compound & space group & system & method & remark & result & lab value \\
\hline
CsSnSb & P6₃mc & - & MACE-MPA-0 (machine-learned potential) & - & lowest optical phonon at the zone centre (negative if imaginary) 26.85 cm⁻¹ & - \\
Na₂ZnBr₄ & Cmmm & +2% biaxial strain parallel to (001) & DFT-PBEsol & - & volume 28.6 Å³ per atom & unstrained Na2ZnBr4 (Pnma): volume = 29.81 Å³/atom (diffraction) \\
Te & Pm-3m & at 1.5 GPa & GW (G0W0 from PBEsol) & - & density of states within about 0.2 eV of the Fermi level 0.540 states/eV per atom; mean Fermi velocity 16.10 10⁵ m/s & - \\
Cr₃Co₄Si & I4/mmm & - & PBEsol+DMFT & - & largest lasting moment of a d shell in the paramagnet 2.352 μB; largest instantaneous moment of a d shell 2.919 μB & - \\
Ni₁₁Si₅ & Pm3̄m & - & DFT-PBEsol & - & volume 10.5 Å³ per atom & - \\
Ag₃BiSe₄ & Pmn2₁ & - & WC & doubtful: it includes the strain energy of another functional's geometry & energy relative to the Pc structure 3.70 meV/atom & - \\
ScSn2TaO6 & Fm-3m & - & DFT-PBEsol & - & volume 13.2 Å³ per atom & - \\
Ba4Zr3O10 & I4/mmm & - & DFT-HSE06 & - & calculated smallest direct gap 4.913 eV & - \\